First-principles data

crystal & symmetry & system & lab value & theory & remark & average volume per atom [A^3/atom] \\
\hline
Bi4IrPt & P2/m & - & - & r²SCAN+rVV10 & - & 26 \\
Pb0.745Zn0.255S & Fm-3m & random alloy & - & r²SCAN+rVV10 & The cell didn't keep the structure that is given, since its atoms moved up to 0.9 Å from their sites, so its values are those of a distorted form & 25 \\
Ag3Br8Mn & C2/m & - & - & r²SCAN+U+rVV10 & - & 27 \\
strontium tetraborate (SrB4O7) & Pmn21 & - & volume 8.37 Å³/atom (diffraction) & r2SCAN & - & 8 \\
Ag0.5Cu1.5CdGeS4 & Pmn21 & random solid solution & - & r2SCAN & - & 21 \\
CaF5Fe & P21/c & - & volume 14.11 Å³/atom (diffraction) & r²SCAN+U & - & 14 \\
Y0.65In0.35TaO4 & P2/c & random solid solution & - & r2SCAN & - & 12 \\
cubic Laves phase uranium dialuminide & - & - & - & r2SCAN & - & 20 \\
Sc3Se & Cmcm & - & - & r2SCAN & - & 21 \\
Nb1.5Ti0.5AlC & P63/mmc & random alloy & - & r2SCAN & - & 14 \\
Ag2HgS4Si & I-42m & - & - & r2SCAN & - & 22 \\
La2MnO6V & P21/c & - & - & r²SCAN+U & - & 12 \\